Simulation summary

We ran optB86b-vdW on beta-NaFeO2-type LiGaSe₂ and found that its V/N is 23.6 Å³/atom. As measured, it has a volume of 22.98 Å³/atom (diffraction).
When potassium red bronze (KMo₃O₉) is calculated with r2SCAN meta-GGA, the ΔH_f is -2.16 eV atom⁻¹.
We ran QSGW on SnP₂S₆ in R3, no. 146 (r2SCAN+rVV10 optimized structure) and found that its computed smallest direct gap is 3.13 eV.
We ran rev-vdW-DF2 on CrOCl in Pmmn and found that its bulk elastic modulus is 43 GPa. When CrOCl (Pmmn) is measured, the bulk modulus is 29 GPa (orthorhombic FeOCl-type layered ambient phase, single crystal, single-crystal x-ray diffraction in diamond anvil cell).
When Na₃Li(SO₄)₂·6H₂O in R3c, no. 161 is calculated with HSEsol, the isotropic shear modulus is 16.6 GPa, the Young's modulus (isotropic average) is 42.7 GPa, the aggregate Poisson's ratio is 0.287, the c11 is 58.3 GPa, the c12 is 23.2 GPa and the c13 is 20.1 GPa.
We ran HSE06 hybrid DFT on olivine-type BeAl₂O₄ (r2SCAN-optimized structure) and found that its computed smallest direct gap is 8.33 eV. Experimentally, it has a band gap of 9.0 eV (chrysoberyl, single crystal).
When francisite (BiCu₃O₂(SeO₃)₂Cl) (r2SCAN+rVV10 optimized structure) is calculated with HSE06 hybrid DFT (remark: on the structure from r²SCAN+rVV10, of the electrons alone, at long wavelengths), the refractive index (RI) is 1.99 and the birefringence is 0.0897.
We ran revPBE on antifluorite K₂Se and found that its length of lattice vector a is 7.886 angstrom. In experiments on it, a = 7.68 Å (fluorite, X-ray diffraction).
When YbCl₂ in Pbca, no. 61 is calculated with vdW-DF2, the ΔH_f is -2.55 eV atom⁻¹. As measured, it has a formation enthalpy of -191.1 kcal/mol (298 K).
When Bi₂O₂Se in I4/mmm, no. 139 is calculated with RPBE (remark: of the electrons alone, at long wavelengths), the refractive index (RI) is 3.54 and the birefringence is 0.492.
We ran HSEsol on Na₂Te in Fm3̄m, no. 225 and found that its length of lattice vector a is 7.233 angstrom. Experiment gives it a = 7.329 Å (antifluorite).
When L12 TaRh₃ in Pm3̄m, no. 221 is calculated with optB88-vdW, the net magnetization is 0.00 μ_B/atom.